Calculated properties

r2SCAN+rVV10 predicts that the triclinic N2H8ThW6S20Br14 (0 0 1) surface (space group P-1, no. 2) has a semilocal electron affinity of 2.37 eV and a semilocal ionisation energy of 4.76 eV. r2SCAN+rVV10 gives the (110) surface of InN (space group Pm-3n) a semilocal electron affinity of 5.12 eV and a semilocal ionisation energy of 5.29 eV. As measured, InN (P63mc) has an electron affinity of 5.8 eV. r2SCAN+rVV10 predicts that the rock-salt MnTe (1 0 0) surface (space group Fm-3m, no. 225) (remark: about 0.5 eV more on a face of like energy; a learned potential puts a cut that couldn't be used 0.05 J/m² lower) has a semilocal electron affinity of 3.78 eV and a semilocal ionisation energy of 4.33 eV. In the lab, MnTe (P63mc) shows an ionisation energy of 5 eV (film, UPS work function plus XPS valence-band maximum). r2SCAN+rVV10 predicts that the (110) surface of SbO(AsO4) (space group P21/c) has a semilocal electron affinity of 5.62 eV and a semilocal ionisation energy of 8.04 eV. r2SCAN+rVV10 gives the rhombohedral WS2 (0001) surface (space group R3m, no. 160) a semilocal electron affinity of 4.12 eV and a semilocal ionisation energy of 5.03 eV. Measurements on WS2 (R3m) find an ionisation energy of 5.74 eV (film, 1 layer). r2SCAN+rVV10 gives the tetragonal AgGa5Te8 (0 0 1) surface (space group P-42m, no. 111) a semilocal electron affinity of 4.24 eV and a semilocal ionisation energy of 4.79 eV. r2SCAN+rVV10 predicts that the monoclinic KNa2BiO4 (0 1 0) surface (space group P2/c, no. 13) has a semilocal electron affinity of 2.83 eV and a semilocal ionisation energy of 4.37 eV. r2SCAN+rVV10 predicts that the rhombohedral ReSb5O12(SO4)4 (0001) surface (space group R3, no. 146) (remark: from the mean of two unlike faces) has a semilocal electron affinity of 7.64 eV and a semilocal ionisation energy of 9.59 eV.